formula  space group  system  method  remark  result  lab value
β-Ta  P42/mnm  -  PBEsol  -  unit cell dimension a 10.12 angstrom; c lattice constant 5.280 angstrom; density 16.67 g/cm³; mean distance to the closest neighbouring atom 2.702 angstrom; shortest Ta nearest-neighbour distance 2.632 angstrom; maximum distance from Ta to its first-shell neighbors 3.330 angstrom  a = 10.194, c = 5.313 Å (tetragonal beta-uranium type, X-ray diffraction), density = 16.326 g/cm³ (β)
aluminum tantalum sulfide (AlTaS4)  Cmmm, no. 65  uniaxial strain ∥ [100]: +1%  PBEsol  -  mean density of states in a window of roughly ±0.2 eV centred on EF 0.163 states/eV per atom; strain energy per atom 1.353 meV atom⁻¹; axial stress under uniaxial loading (tensile positive) 2.410 GPa  -
HfMoCN  Pm, no. 6  (001)-plane biaxial strain: +1.5%, cell clamped out of plane  PBEsol  -  mean density of states in a window of roughly ±0.4 eV centred on EF 0.356 states/eV per atom; average in-plane normal stress (+ tensile, − compressive) 9.058 GPa  -
ordered Cd0.5Mg0.5SnO3  R3, no. 146  -  r2SCAN+D3(BJ)  -  harmonic mean of the directional hole effective masses 2.280 mₑ  -
tin cadmium selenide (SnCdSe2)  -  ultrathin sheet, +0.75% uniaxial strain along the shortest lattice vector  WC  -  harmonic mean of the directional hole effective masses 0.670 mₑ  -
Au3CuSn4 intermetallic  P-3m1, no. 164  -  PBEsol  -  unit cell dimension a 4.282 angstrom; c lattice constant 10.76 angstrom; density 10.97 g/cm³; mean distance to the closest neighbouring atom 2.712 angstrom  -
Ir3Co5  Fmm2  -  SevenNet-0 (machine-learned potential)  -  cell volume per atom 12.2 A^3/atom  -
famatinite Cu3SbS4  I-42m  +1.5% biaxial strain in the (001) plane  LDA  -  strain energy per atom 2.295 meV atom⁻¹; average in-plane normal stress (+ tensile, − compressive) 1.266 GPa  -
strontium titanium trioxide  Imma, no. 74  -0.8% (001) biaxial strain  r2SCAN+rVV10  -  computed minimum direct energy gap 2.312 eV  unstrained SrTiO3 (Pm-3m): smallest direct gap = 3.74 eV (photoelectrolysis quantum efficiency)
strontium tin titanium oxide (Sr2SnTiO6)  P4/mmm, no. 123  P = 12 GPa  LDA  -  harmonic mean of the directional hole effective masses 1.032 mₑ  -
GaB5N3P3  P3m1  at 4.5 GPa  r2SCAN+D3(BJ)  -  unit cell dimension a 2.754 angstrom; c lattice constant 17.20 angstrom; density 3.804 g/cm³; mean distance to the closest neighbouring atom 1.729 angstrom; shortest B nearest-neighbour distance 1.540 angstrom; maximum distance from B to its first-shell neighbors 1.885 angstrom  -
lanthanum manganese antimonide (La4Mn3Sb8)  P-4m2, no. 115  -  PBE  -  maximum spin magnetic moment on a single atom 3.660 Bohr magnetons  -
GeBi2Te4  I-4m2, no. 119  -  PBEsol  -  heat of formation -0.05 eV/atom  GeBi2Te4 (R-3m): formation enthalpy = -114 kJ/mol
BiSbSeTe2  -  ultrathin sheet  LDA  doubtful  valence band maximum below the vacuum level 5.74 eV  -
CdHgCl2Br2  P21/m  -  HSE06@PBE  -  computed Eg 3.15 eV  -
InNbO2S2  P21  -  PBEsol  -  bulk modulus K 72 GPa  -
ordered Mg0.5Zn0.5O  P3m1, no. 156  uniaxial strain ∥ [0001]: +3%  PBEsol  -  cell volume per atom 12.0 A^3/atom  -
titanium tantalum carbide (TiTaC2)  Pmmn, no. 59  sheared by +3% between the [001] and [100] axes  PET-MAD-S 1.6 (machine-learned potential)  -  strain energy per atom 6.833 meV atom⁻¹; shear stress σs 6.992 GPa  -
Hf3N2O3  Cmc21  -  MACE-MPA-0 (machine-learned potential)  -  cell volume per atom 14.2 A^3/atom  -
MoSeTe  P-6m2, no. 187  -1% (0001) biaxial strain  LDA (VWN)  -  computed minimum direct energy gap 0.806 eV  -
Ag2In intermetallic  P63/mmc, no. 194  -  PBEsol  -  mean density of states in a window of roughly ±0.2 eV centred on EF 0.257 states/eV per atom  -
cubic cadmium monosulfide  F-43m, no. 216  uniaxial strain ∥ [001]: -1.5%  PBEsol  without LO-TO splitting  ω_max(Γ) 237 1/cm  CdS (F-43m): highest zone-centre phonon = 246 cm⁻¹ (film, 4.1 nm, 100 K, in situ resonant Raman)
HfGeW2O10  Pmm2, no. 25  -  PBE  doubtful: it includes the strain energy of another functional's geometry  heat of formation -2.20 eV/atom  -
ordered HfS0.5SeTe0.5  P3m1, no. 156  P = 2 GPa  rev-vdW-DF2  -  cell volume per atom 24.2 A^3/atom  -
AlB2Sb3  P-6m2  -  PBE+D3(BJ)  -  unit cell dimension a 3.698 angstrom; c lattice constant 22.10 angstrom; density 5.252 g/cm³; mean distance to the closest neighbouring atom 2.238 angstrom  -
SnPN3  Amm2, no. 38  -  LDA  -  harmonic mean of the directional hole effective masses 0.978 mₑ  -
Ge2MoCrTe6  -  ultrathin sheet, uniaxial strain εyy = +2%, y in-plane and ⊥ shortest lattice vector  PW91  -  electron affinity (EA) 4.79 eV  -
lanthanum iron aluminum oxide (La2FeAlO6)  P4/mmm, no. 123  -  r2SCAN  -  mean density of states in a window of roughly ±0.2 eV centred on EF 0.153 states/eV per atom; spin polarisation near the Fermi level -24.74 %  -
Sn2Sb2Te5  P-1, no. 2  P-1 ordered phase, 39% dissimilar pairs  PBEsol  -  density 6.373 g/cm³; mean distance to the closest neighbouring atom 2.985 angstrom; unit cell dimension a 7.534 angstrom; b 7.538 angstrom; c lattice constant 11.51 angstrom  -
ordered ZrS1.5Se0.5  -  ultrathin sheet  HSE06@PBE  -  electron affinity (EA) 4.85 eV  -
lonsdaleite (carbon)  P63/mmc, no. 194  -2% (0001) biaxial strain  LDA  -  effective mass of electrons 0.37 mₑ  unstrained C (diamond, Fd-3m): electron mass = 0.386 m_e (single crystal, conductivity, time-resolved cyclotron resonance)
KLaSn2O6  P4/mmm  +2.4% biaxial strain in the (001) plane, other dimensions held  r2SCAN  -  strain energy per atom 16.70 meV atom⁻¹; average in-plane normal stress (+ tensile, − compressive) 8.225 GPa  -